Simulation summary

At the r2SCAN meta-GGA level, paratellurite (tellurium dioxide) shows a Voigt–Reuss–Hill shear modulus of 19.38 GPa, a modulus of elasticity (Hill average) of 50.32 GPa, a C11 of 53.41 GPa, a C12 of 49.53 GPa, a C13 of 18.78 GPa and a C33 of 93.50 GPa. In experiments on it, the shear modulus is 19 GPa (paratellurite, 298 K, isotropic average), the Young's modulus is 45 GPa, the C11 is 55.8 GPa (at 303 K, by resonant ultrasound spectroscopy, on a single crystal), the C12 is 51.1 GPa (303 K, resonant ultrasound spectroscopy), the C13 is 21.2 GPa and the C33 is 115.6 GPa (single crystal, resonant ultrasound down to 10 K).
At the PET-OMat-S (machine-learned potential) level, Pd8Cd3Ga in P1 shows a Voigt–Reuss–Hill shear modulus of 31.53 GPa, a modulus of elasticity (Hill average) of 87.21 GPa, a highest zone-center phonon frequency of the computed cell of 194.4 cm⁻¹, an enthalpy of mixing ΔH_mix from the C2/m end members Pd2Cd and Pd2Ga of 1.467 meV per atom, an isotropic Poisson ratio (VRH) of 0.383 and a longitudinal wave speed cL in a polycrystal of 3.960 km s⁻¹.
According to SevenNet-l3i5 (machine-learned potential), monoclinic CsK2NaAu2As2 in #6 (remark: doubtful: it relaxed to a cell whose proportions differ from the given one's by over 8%) has a Voigt–Reuss–Hill shear modulus of 4.46 GPa, a modulus of elasticity (Hill average) of 12.33 GPa, a highest zone-center phonon frequency of the computed cell of 211.3 cm⁻¹, an enthalpy of mixing ΔH_mix from the Pm end members K3NaAu2As2 and Cs3NaAu2As2 of 10.68 meV per atom, an isotropic Poisson ratio (VRH) of 0.383 and a longitudinal wave speed cL in a polycrystal of 2.143 km s⁻¹.
According to Stillinger-Weber (force field), ZnHg2Se2Te in P1 has a Voigt–Reuss–Hill shear modulus of 21.17 GPa, a modulus of elasticity (Hill average) of 56.32 GPa, a highest zone-center phonon frequency of the computed cell of 303.4 cm⁻¹, an enthalpy of mixing ΔH_mix from the P31m end members Hg3Se2Te and Zn3Se2Te of 5.103 meV per atom, an isotropic Poisson ratio (VRH) of 0.330 and a longitudinal wave speed cL in a polycrystal of 3.356 km s⁻¹.
According to r2SCAN meta-GGA, CoMnS3 in P21/m (remark: doubtful) has a Voigt–Reuss–Hill shear modulus of 32.03 GPa, a modulus of elasticity (Hill average) of 83.46 GPa, an isotropic Poisson ratio (VRH) of 0.303, a longitudinal wave speed cL in a polycrystal of 5.150 km s⁻¹, a transverse sound velocity vt of the polycrystalline aggregate of 2.739 km s⁻¹ and a Debye characteristic temperature from elastic data of 359.1 K.
At the PET-OMat-S (machine-learned potential) level, triclinic Zn2SiGeP3Sb in #1 shows a Voigt–Reuss–Hill shear modulus of 42.85 GPa, a modulus of elasticity (Hill average) of 106.0 GPa, a highest zone-center phonon frequency of the computed cell of 439.4 cm⁻¹, an enthalpy of mixing ΔH_mix from the C2 end members Zn2Si2P3Sb and Zn2Ge2P3Sb of 0.470 meV per atom, an isotropic Poisson ratio (VRH) of 0.236 and a longitudinal wave speed cL in a polycrystal of 5.418 km s⁻¹.
According to MACE-MPA-0 (machine-learned potential), rhombohedral MgCd4S5 in #160 has a Voigt–Reuss–Hill shear modulus of 14.83 GPa, a modulus of elasticity (Hill average) of 40.64 GPa, a C11 of 79.02 GPa, a C12 of 41.85 GPa, a C13 of 35.55 GPa and a C33 of 84.67 GPa.
According to PET-OMat-S+D3(BJ) (machine-learned potential), trigonal SnPt3S4Se4 in #164 (remark: doubtful: it relaxed to a cell whose proportions differ from the given one's by over 8%) has a Voigt–Reuss–Hill shear modulus of 37.05 GPa, a modulus of elasticity (Hill average) of 91.49 GPa, a C11 of 166.1 GPa, a C12 of 48.50 GPa, a C13 of 31.89 GPa and a C33 of 51.38 GPa.
At the PET-MAD-S 1.6 (machine-learned potential) level, rhombohedral BaSrBiAt in #160 shows a Voigt–Reuss–Hill shear modulus of 12.34 GPa, a modulus of elasticity (Hill average) of 31.02 GPa, a C11 of 38.70 GPa, a C12 of 13.53 GPa, a C13 of 14.35 GPa and a C33 of 30.65 GPa.
At the MACE-MPA-0 (machine-learned potential) level, Ni12AgSn3 in P4/mmm shows a Voigt–Reuss–Hill shear modulus of 77.57 GPa, a modulus of elasticity (Hill average) of 201.5 GPa, a C11 of 237.3 GPa, a C12 of 132.8 GPa, a C13 of 131.8 GPa and a C33 of 233.9 GPa.
At the PET-OMAD-S (machine-learned potential) level, rhombohedral CdGa4Bi4S in #160 shows a Voigt–Reuss–Hill shear modulus of 16.60 GPa, a modulus of elasticity (Hill average) of 44.05 GPa, a C11 of 68.53 GPa, a C12 of 31.37 GPa, a C13 of 26.13 GPa and a C33 of 76.35 GPa.
At the SevenNet-0 (machine-learned potential) level, LaY3HfZr3O14 in R-3m shows a Voigt–Reuss–Hill shear modulus of 79.96 GPa, a modulus of elasticity (Hill average) of 205.8 GPa, a C11 of 265.4 GPa, a C12 of 109.2 GPa, a C13 of 109.8 GPa and a C33 of 259.6 GPa.